Simulation summary

crystal & symmetry & system & theory & remark & result & experimental value \\
\hline
MoN$_{3}$Y & #40 & - & DFT (PBEsol) & - & calculated widest DOS gap near the Fermi level E$_{F}$ 0.960 eV; calculated ε(lowest unoccupied) − ε(highest occupied) 0.960 eV & - \\
AuIn$_{5}$Pd$_{6}$ & #71 & - & PET-MAD-S 1.6 (machine-learned potential) & - & lowest zone-center optical phonon frequency (negative if imaginary) 34.68 1/cm & - \\
Ba3LaTa2O9 & P-3m1 & Ti substituting for Ta, 1 in 6 & r2SCAN-L & - & DOS near E$_{F}$ (about ±0.4 eV) 0.221 states/eV per atom & - \\
Pb4Cd2S3Se3 & C2/m & (010) surface, 6.2 Å film & HSE06 hybrid DFT & - & calculated minimum direct band gap 0.414 eV & - \\
NiTa & #123 & - & r2SCAN meta-GGA & - & DOS near E$_{F}$ (about ±0.4 eV) 0.893 states/eV per atom & - \\
ZrAuCu4 & F-43m & neutral Zr vacancy, 24-atom cell, from the pure elements & r2SCAN-L & doubtful: it includes the strain energy of another functional's geometry & defect formation energy 2.74 eV & - \\
CrFLi$_{2}$O$_{2}$ & #164 & neutral $\mathrm{O_{i}}$, relative to the pure elements, supercell of 24 atoms & HSE06 hybrid DFT & not the ground state & defect formation energy 2.73 eV & - \\
TaTi(100) & #129 & 4.9 Å slab & DFT (PBEsol) & - & γ$_{surf}$ 2.16 J/m² & - \\
AsCu$_{2}$SbSr(100) & #129 & 6.6 Å slab & DFT (PBEsol) & - & DOS near E$_{F}$ (about ±0.2 eV) 0.458 states/eV per atom & - \\
FeNbRu$_{2}$(110) & #123 & 4.4 Å slab & mBEEF & - & calculated E$_{gap}$ 0.00 eV & - \\
K2CdSnS4 & C2 & I substituting for S (site 2 of 2), 25% I & mTASK & doubtful & calculated widest DOS gap near the Fermi level E$_{F}$ 1.527 eV & undoped K2CdSnS4 (monoclinic): band gap 2.2 eV \\
Cu$_{2}$HfSn$_{4}$Zr & #99 & neutral $\mathrm{Cu_{i}}$, relative to the pure elements, supercell of 32 atoms & r2SCAN meta-GGA & - & defect formation energy 1.00 eV & - \\
fergusonite YNbO4 & C2/c & C substituting for O (4-fold site), 1 in 16 & WC & - & total magnetization of the cell 2 Bohr magnetons; highest spin moment of any atom 1.110 Bohr magnetons & - \\
BO$_{2}$SeY & #36 & - & TASK & - & calculated E$_{gap}$ 3.72 eV & band gap 3.45 eV (optical) \\
AsNbO$_{4}$ & #2 & 2D sheet, number of layers: 1 & HISS+SOC & - & calculated minimum direct band gap 5.211 eV; directionally averaged hole effective mass (harmonic mean) 1.881 m_e & - \\
CNb$_{2}$(11-20) & #164 & 7.8 Å slab & optB88-vdW & - & WF 3.22 eV & - \\